{"formula": "C14 Mg2Lu", "sg": "P63/mmc, No. 194", "xc": "r2SCAN", "average DOS within approximately ±0.4 eV of the Fermi level [states/eV per atom]": 0.823}
{"formula": "ordered In0.8Ga0.2As", "sg": "I-4, No. 82", "case": "(100) surface, 19.0-Å-thick slab", "xc": "PBEsol+D3", "calculated minimum direct energy gap [eV]": 0.661, "expt.": "In0.8Ga0.2As (alloy, zinc blende, F-43m): band gap = 0.56 eV (film, 77 K, photoluminescence)"}
{"formula": "Mg4Sc3TiRh4Pt4", "sg": "P-42m, No. 111", "xc": "r2SCAN", "average DOS within approximately ±0.4 eV of the Fermi level [states/eV per atom]": 0.402}
{"formula": "CoTeI", "sg": "P21/m, No. 11", "xc": "r2SCAN+rVV10", "volume [Å^3/atom]": 26.1}
{"formula": "ZrFeCo4", "sg": "F-43m", "case": "Pt substituting for Fe, 1 in 4", "xc": "r2SCAN+rVV10", "energy of substitution [eV]": -1.22}
{"formula": "CoNi5", "sg": "P2/m, No. 10", "xc": "PBEsol", "magnetic moment [μ_B/atom]": 0.79}
{"formula": "K2CdSiTe4", "sg": "I-42m", "case": "(100) surface, 8.5 Å film", "xc": "LDA", "remark": "doubtful: it includes the strain energy of another functional's geometry", "surface energy σ [J m⁻²]": 0.26}
{"formula": "Mg2Al2Se3Te2", "sg": "P-3m1, No. 164", "case": "isolated sheet, 1-layer", "xc": "LDA", "E_vac − E_CBM [eV]": 2.97}